AlFe$_{2}$Mn (I4/mmm), indium atom occupying a manganese lattice site, on 1 of 8 sublattice sites / PBEsol / length of lattice vector a: 3.991 Å / unit cell dimension c: 5.642 Å / average of the 8 shortest interatomic distances from the doping site: 2.526 Å / per-atom volume change ΔV/V$_{0}$: 2.559 %
Co$_{8}$NbMg$_{3}$ (P3m1) / r2SCAN / length of lattice vector a: 4.806 Å / unit cell dimension c: 7.830 Å
CePt4B (P6/mmm) / PBEsol / length of lattice vector a: 5.395 Å / unit cell dimension c: 7.643 Å
Ti$_{2}$TaO$_{6}$ (P4$_{2}$/mnm), fluorine atom occupying an oxygen lattice site (site 1 of 2), on 1 of 24 sublattice sites / r2SCAN / length of lattice vector a: 4.697 Å / unit cell dimension c: 9.029 Å / average of the 3 shortest interatomic distances from the doping site: 2.151 Å / per-atom volume change ΔV/V$_{0}$: 0.781 %
Al$_{2}$Ag$_{3}$La (P6/mmm), gold atom occupying a silver lattice site, 11.1% Au-doped / r2SCAN / length of lattice vector a: 5.766 Å / unit cell dimension c: 4.231 Å / average of the 8 shortest interatomic distances from the doping site: 2.768 Å / per-atom volume change ΔV/V$_{0}$: -0.116 %
Pt4Ni3Al2 (C2/m), Au substituting for Pt (next to 4 Al, 4 Ni and 4 Pt), 1 in 16 / r2SCAN / length of lattice vector a: 8.070 Å / lattice parameter b: 3.860 Å / unit cell dimension c: 7.916 Å / average of the 12 shortest interatomic distances from the doping site: 2.709 Å / per-atom volume change ΔV/V$_{0}$: 0.446 %
ordered Ba$_{0.5}$Sr$_{0.5}$Zn (R3m), europium atom occupying a barium lattice site, on 1 of 7 sublattice sites / PBEsol / length of lattice vector a: 4.506 Å / unit cell dimension c: 23.52 Å / average of the 6 shortest interatomic distances from the doping site: 3.165 Å / per-atom volume change ΔV/V$_{0}$: -1.514 %
CrCo2Ga (Fm-3m), Ge substituting for Ga, 1 in 8 / r2SCAN / length of lattice vector a: 5.675 Å / average of the 8 shortest interatomic distances from the doping site: 2.436 Å / per-atom volume change ΔV/V$_{0}$: 0.062 %
K2CaCdSb2 (P-4m2), Sn substituting for Sb, 1 in 8 / r2SCAN / length of lattice vector a: 4.977 Å / unit cell dimension c: 8.458 Å / average of the 4 shortest interatomic distances from the doping site: 3.089 Å / per-atom volume change ΔV/V$_{0}$: 0.430 %
Sc$_{2}$GeTe (P6$_{3}$/mmc) / r2SCAN / length of lattice vector a: 4.023 Å / unit cell dimension c: 13.40 Å / ρ: 5.131 g/cc / mean NN distance: 2.802 Å / shortest interatomic distance d$_{min}$: 2.735 Å
Pt2NiSi4 (R-3m) / r2SCAN / length of lattice vector a: 3.779 Å / unit cell dimension c: 25.30 Å
Pt$_{3}$TaS$_{4}$Se$_{4}$ (P3m1), tellurium atom occupying a sulfur lattice site (site 4 of 4), on 1 of 12 sublattice sites / r²SCAN+D3(BJ) / length of lattice vector a: 3.599 Å / unit cell dimension c: 22.18 Å / average of the 3 shortest interatomic distances from the doping site: 2.832 Å / per-atom volume change ΔV/V$_{0}$: 1.524 %
lakargiite (calcium zirconate), silicon atom occupying an oxygen lattice site (3-fold site), on 1 of 24 sublattice sites / HSE06 / length of lattice vector a: 5.870 Å / lattice parameter b: 8.024 Å / unit cell dimension c: 5.671 Å / average of the 3 shortest interatomic distances from the doping site: 2.570 Å / per-atom volume change ΔV/V$_{0}$: 3.885 %
ordered In$_{0.75}$Al$_{0.25}$Sb (I$\bar{4}$2m), mercury atom occupying an indium lattice site (site 2 of 2), on 1 of 12 sublattice sites / r2SCAN / length of lattice vector a: 6.432 Å / unit cell dimension c: 12.97 Å / average of the 4 shortest interatomic distances from the doping site: 2.803 Å / per-atom volume change ΔV/V$_{0}$: -0.280 %
CuPd$_{2}$Hf (Pmmn), niobium atom occupying a hafnium lattice site, on 1 of 8 sublattice sites / r2SCAN / length of lattice vector a: 4.566 Å / lattice parameter b: 5.536 Å / unit cell dimension c: 4.813 Å / average of the 12 shortest interatomic distances from the doping site: 2.763 Å / per-atom volume change ΔV/V$_{0}$: -0.588 %
Li$_{2}$O (lithium oxide) (Fm$\bar{3}$m), chromium atom occupying a lithium lattice site, on 1 of 32 sublattice sites / PBEsol / length of lattice vector a: 4.624 Å / average of the 4 shortest interatomic distances from the doping site: 2.114 Å / per-atom volume change ΔV/V$_{0}$: 2.513 %
B-niobium pentoxide, nickel atom occupying a niobium lattice site, on 1 of 8 sublattice sites / HSE06 / length of lattice vector a: 12.61 Å / lattice parameter b: 4.862 Å / unit cell dimension c: 5.497 Å / average of the 6 shortest interatomic distances from the doping site: 1.878 Å / per-atom volume change ΔV/V$_{0}$: -3.144 %
W$_{3}$Si$_{4}$ (I4/mmm) / r2SCAN / length of lattice vector a: 3.182 Å / unit cell dimension c: 19.00 Å
CaCu2O3 (Pmmn), Cl substituting for O (4-fold site), 1 in 24 / r2SCAN (remark: doubtful: two programs disagree under PBEsol) / length of lattice vector a: 4.208 Å / lattice parameter b: 10.07 Å
ordered In$_{0.25}$Ga$_{0.75}$P$_{0.25}$As$_{0.75}$ (R3m), cadmium atom occupying an indium lattice site, on 1 of 4 sublattice sites / r2SCAN / length of lattice vector a: 4.020 Å / unit cell dimension c: 40.09 Å / average of the 4 shortest interatomic distances from the doping site: 2.561 Å / per-atom volume change ΔV/V$_{0}$: -0.507 %
Cu$_{4}$Pd$_{7}$Ti (P$\bar{3}$m1) / r2SCAN / length of lattice vector a: 4.285 Å / unit cell dimension c: 10.48 Å
CuSiO$_{3}$ (copper metasilicate) (Pmma), zinc atom occupying a copper lattice site, on 1 of 8 sublattice sites / r²SCAN+rVV10 (remark: not the ground state) / length of lattice vector a: 8.586 Å / lattice parameter b: 2.836 Å / unit cell dimension c: 4.597 Å / average of the 4 shortest interatomic distances from the doping site: 1.951 Å / per-atom volume change ΔV/V$_{0}$: -0.103 %
BiAuOS (Cmme), nitrogen atom occupying an oxygen lattice site, 25% N-doped / r2SCAN / length of lattice vector a: 5.757 Å / lattice parameter b: 5.604 Å / unit cell dimension c: 9.359 Å / average of the 4 shortest interatomic distances from the doping site: 2.280 Å / per-atom volume change ΔV/V$_{0}$: 2.349 %
Al$_{6}$NAsSb$_{4}$ (C2), selenium atom occupying an antimony lattice site (site 1 of 4), on 1 of 16 sublattice sites / r2SCAN / length of lattice vector a: 5.757 Å / lattice parameter b: 17.13 Å / unit cell dimension c: 5.783 Å / average of the 4 shortest interatomic distances from the doping site: 2.542 Å / per-atom volume change ΔV/V$_{0}$: -0.818 %
Cu$_{3}$PSe$_{4}$ (copper selenophosphate) (Pmn2$_{1}$), palladium atom occupying a copper lattice site (site 1 of 2), on 1 of 12 sublattice sites / r2SCAN / length of lattice vector a: 7.718 Å / lattice parameter b: 6.643 Å / unit cell dimension c: 6.408 Å / average of the 4 shortest interatomic distances from the doping site: 2.479 Å / per-atom volume change ΔV/V$_{0}$: 0.673 %
Al$_{2}$CuNiPt$_{2}$Ti$_{2}$ (P$\bar{4}$m2), gallium atom occupying a copper lattice site, on 1 of 4 sublattice sites / r2SCAN / length of lattice vector a: 4.324 Å / unit cell dimension c: 6.084 Å / average of the 8 shortest interatomic distances from the doping site: 2.698 Å / per-atom volume change ΔV/V$_{0}$: 0.855 %
K$_{4}$H$_{4}$Se$_{2}$Mo$_{5}$O$_{23}$ (C2), nitrogen atom occupying an oxygen lattice site (site 1 of 24), on 1 of 46 sublattice sites / PBEsol / length of lattice vector a: 19.57 Å / lattice parameter b: 10.17 Å / unit cell dimension c: 11.79 Å / average of the 2 shortest interatomic distances from the doping site: 1.042 Å / per-atom volume change ΔV/V$_{0}$: 0.535 %
Sr2Cu2SSeF2 (P4mm) / r2SCAN / length of lattice vector a: 3.991 Å / unit cell dimension c: 8.772 Å
Th2S3-type titanium(III) oxide / r2SCAN / length of lattice vector a: 7.814 Å / lattice parameter b: 2.832 Å / unit cell dimension c: 8.133 Å [experiment: a = 7.825, b = 2.851, c = 8.097 Å (powder, X-ray diffraction, on the paper's own axes)]
Al$_{4}$NiRh$_{2}$Ru (P4mm) / r2SCAN / length of lattice vector a: 2.978 Å / unit cell dimension c: 11.62 Å / ρ: 7.634 g/cc / mean NN distance: 2.534 Å / shortest interatomic distance d$_{min}$: 2.495 Å
GaAl2As2Sb (Imm2) / r2SCAN / length of lattice vector a: 4.128 Å / lattice parameter b: 12.38 Å / unit cell dimension c: 5.827 Å
In$_{3}$Rh$_{2}$Hf$_{3}$ (P$\bar{6}$2m), platinum atom occupying a rhodium lattice site, on 1 of 6 sublattice sites / r2SCAN / length of lattice vector a: 7.412 Å / unit cell dimension c: 3.309 Å / average of the 11 shortest interatomic distances from the doping site: 2.924 Å / per-atom volume change ΔV/V$_{0}$: 0.568 %